formula  symmetry  case  lab value  theory  calculated lowest direct bandgap [eV]
Bi<sub>2</sub>KCsO<sub>4</sub>  C2  -  -  optB86b-vdW  2.200
Sn<sub>6</sub>SiO<sub>8</sub>  F-43m  -  -  HSE  2.617
Ga<sub>2</sub>CaP<sub>2</sub>O<sub>7</sub>  R32  keeping the CaGa<sub>2</sub>As<sub>2</sub>O<sub>7</sub> lattice  -  LDA  3.189
Li2PtO3  C2/m  at 5 GPa  Li2PtO3 (C2/m) at ambient pressure: band gap = 2.3 eV (UV-visible reflectance)  HSEsol  3.794
Mg<sub>3</sub>BN<sub>3</sub> (magnesium boron nitride)  P6<sub>3</sub>/m  at 6 gigapascals  -  HSE  4.004
Zn<sub>2</sub>CaP<sub>2</sub>  P-3m1  uniaxial [11-20] strain of +4.5%  -  DD-PBE0  1.289
Ca<sub>3</sub>WO<sub>6</sub> (tricalcium tungstate)  C2/m  uniaxial [100] strain of -3%  -  N12-SX  4.870
YAgSe2  P2/m  on the lattice of YAgS2  -  HSE  2.267
PbZr<sub>3</sub>Ca<sub>4</sub>O<sub>12</sub>  Im-3m  -  -  GW (G0W0 from HSE06)  4.882
ScGaAlN3  I4mm  -  -  vdW-DF-C09  0.782
AgScBaSe<sub>3</sub>  Cmcm  keeping the BaYAgSe<sub>3</sub> lattice  -  HSE  2.116
Al<sub>2</sub>GaP<sub>3</sub>  I-4m2  -  -  HSE  2.622
tetragonal zircon bismuth vanadate  I4<sub>1</sub>/amd  under biaxial strain of +1.6% in the (001) plane, other dimensions fixed  -  revTPSS  2.697
Ga<sub>6</sub>P<sub>2</sub>As<sub>3</sub>Sb  P3m1  keeping the Al<sub>6</sub>P<sub>2</sub>As<sub>3</sub>Sb lattice  -  HSE  0.313
BaCs<sub>2</sub>Cl<sub>2</sub>Br<sub>2</sub>  I4/mmm  keeping the Cs<sub>2</sub>PbCl<sub>2</sub>Br<sub>2</sub> lattice  -  HSE  5.635
Zn<sub>6</sub>S<sub>5</sub>Te  Cm  -  -  GLLB-SC  1.652